Crystal & Space group & Theory & V/N [Å³/atom] & experimental value \\
\hline
Na₂LiAsS₄ & I4̄2m, No. 121 & DFT (r2SCAN) & 20.5 & - \\
orthorhombic ordered Ba$_{0.5}$Ca$_{0.5}$Cu & Amm2 & DFT (r2SCAN) & 28.5 & - \\
Mn & Im-3m & DFT (r2SCAN) & 14.9 & Mn (I-43m): volume 12.21 Å³/atom (298 K, diffraction) \\
orthorhombic CaLaAu$_{10}$ & Pmmm & DFT (r2SCAN) & 20.9 & - \\
LaScCu2Sn2 & P-3m1 & DFT (r2SCAN) & 21.9 & - \\
tetragonal EuAl$_{4}$ & I4/mmm & DFT (r2SCAN) & 21.0 & - \\
hexagonal Zr$_{2}$Mn$_{4}$P$_{3}$ & P$\bar{6}$2m & DFT (r2SCAN) & 13.9 & - \\
monoclinic BiCu$_{2}$Cl$_{6}$ & C2 & r²SCAN+U+rVV10 & 24.6 & - \\
monoclinic Sc$_{3}$Ga$_{3}$Al & C2/m & DFT (r2SCAN) & 19.1 & - \\
La2Pt3CuP4 & P-4m2 & DFT (r2SCAN) & 17.8 & - \\
Sr2CdZn4Sn3 & P-4m2 & DFT (r2SCAN) & 23.7 & - \\
Rb2AmTa2O7 & I4/mmm & DFT (r2SCAN) & 15.1 & - \\
orthorhombic La$_{3}$Pd$_{5}$Ge & Imma & DFT (r2SCAN) & 21.4 & - \\
monoclinic Ta$_{2}$VSe$_{6}$ & C2/m & r²SCAN+rVV10 & 22.9 & - \\
hexagonal RhInGe & P$\bar{6}$2m & DFT (r2SCAN) & 17.2 & - \\
hexagonal CaLaNi$_{4}$Sn$_{2}$ & P$\bar{6}$m2 & DFT (r2SCAN) & 19.9 & - \\
orthorhombic CsHgTe & Immm & r²SCAN+rVV10 & 39.9 & - \\
monoclinic AgAuSn$_{4}$ & P2/m & DFT (r2SCAN) & 25.4 & - \\
orthorhombic La$_{5}$In$_{2}$Si & Pbam & DFT (r2SCAN) & 31.5 & - \\
tetragonal La$_{2}$Rh$_{3}$IrGe$_{4}$ & P$\bar{4}$m2 & DFT (r2SCAN) & 18.6 & - \\
orthorhombic VFe$_{2}$Pd$_{5}$ & Pbam & DFT (r2SCAN) & 14.2 & - \\
Cu6Au2Zn3 & P-1 & DFT (r2SCAN) & 13.6 & - \\
tetragonal Sc$_{2}$Cu$_{2}$Sn & P4/mbm & DFT (r2SCAN) & 17.8 & - \\
Zn3(BO3)(PO4) & P-6 & DFT (r2SCAN) & 11.1 & volume 11.26 Å³/atom (294 K, diffraction) \\